First-principles data

AlSb(110) surface, 6.6 Å thin film | PBE | ionisation energy 4.90 eV [experimental value: ionisation energy 5.22 eV ((110) face)]
MoSTe [P3̄m1], 2D sheet, 5-layer-thick film | LAK (remark: doubtful) | ionisation energy 3.62 eV
LiC(100) surface [Immm], 10.9 Å thin film | PBE | ionisation energy 6.00 eV
Zn₃SO₂(110) surface [Cmc2₁], 10.2 Å thin film | PBEsol | ionisation energy 6.42 eV
CuZnSTe(112̄0) surface [R3m], 7.6 Å thin film | PBEsol | ionisation energy 5.23 eV
In₃AlAs₄(010) surface [Cm], 6.3 Å thin film | LDA | ionisation energy 5.22 eV
CuPt-ordered InGaSb₂(112̄0) surface [R3m], 8.9 Å thin film | PBE | ionisation energy 4.54 eV
Ga₂SeS(110) surface [Pmn2₁], 10.4 Å thin film | r2SCAN | ionisation energy 5.81 eV